Au1 Cu1 Sn8 (space group C222, No. 21), (100) biaxial strain, ε∥ = -3.6%, ε⊥ = 0
functional: DFT (PBE)
average nearest-neighbor distance ⟨dNN⟩: 2.767 Å
shortest Cu–neighbor distance in the first coordination shell: 2.725 Å
maximum distance from Cu to its first-shell neighbors: 2.804 Å

rock-salt PbSe (space group Fm-3m)
functional: MS2
arithmetic mean of the Voigt and Reuss shear moduli: 29.60 GPa
Young's modulus E in the Hill approximation: 74.75 GPa
C11: 134.7 GPa
C12: 11.35 GPa
C44: 17.22 GPa
ν_VRH: 0.263
experimental value: shear modulus 25.3 GPa (300 K, ultrasonic pulse-echo), Young's modulus 66.9 GPa (clausthalite), C11 124 GPa (cubic), C12 19 GPa (cubic), C44 15.9 GPa (rock salt, 298 K), Poisson's ratio 0.291 (isotropic average of measured elastic constants)

Nb1 O8 V2 W1 (space group P2/m, No. 10), ε_[100] = -0.75%, uniaxial
functional: MACE-MPA-0 (machine-learned potential)
remark: doubtful: it relaxed to a cell whose proportions differ from the given one's by over 8%
cell volume per atom: 11.6 A^3/atom

ilmenite-type MgGeO3
functional: PBE+D3(BJ)
C33: 271.7 GPa
C44: 80.66 GPa
ν_VRH: 0.256
polycrystalline longitudinal sound velocity: 7.782 km/s
polycrystalline shear wave velocity: 4.455 km/s
Debye temperature from elastic constants: 681.9 K
experimental value: longitudinal speed of sound 7.97 km/s (ilmenite structure, polycrystal), transverse speed of sound 4.21 km/s (ilmenite structure, polycrystal)

C1 Si1 (space group Cm, No. 8)
functional: DFT (PBEsol)
cell volume per atom: 10.4 A^3/atom
experimental value: C1 Si1 (51-layer polytype, R3m): volume 10.34 Å³/atom (diffraction)

B1 N1 (space group P-6m2, No. 187)
functional: DFT (LDA)
remark: doubtful
mh* (harmonic average over directions): 0.886 m_0

Hf3Nb3C2N4 (space group Cm)
functional: PET-OMat-S (machine-learned potential)
formation energy per atom: -1.23 eV atom⁻¹

Cd2 Mg1 O6 Zn3 (space group P3m1, No. 156), -1% biaxial strain parallel to (0001)
functional: DFT (LDA)
remark: doubtful
shortest O–neighbor distance in the first coordination shell: 1.902 Å

Ca2 Pb1 Sn5 (space group Pmmm, No. 47)
functional: DFT (PBEsol)
calculated energy band gap: 0.00 eV

ordered Sn0.5Si0.5C (space group P6_3mc, No. 186), ε_[11-20] = +1.5%, uniaxial
functional: DFT (LDA)
calculated direct gap Eg,dir: 2.365 eV

ordered Ge0.25Sn0.75O2 (space group C2/m, No. 12)
functional: DFT (PBEsol)
cell volume per atom: 11.4 A^3/atom

stishovite (SiO2) (space group P42/mnm), at 5 GPa
functional: DFT (r2SCAN)
C33: 794.2 GPa
C44: 267.4 GPa
experimental value: SiO2 (stishovite (rutile structure), P42/mnm) at ambient pressure: C33 776 GPa (298 K), C44 252 GPa (298 K)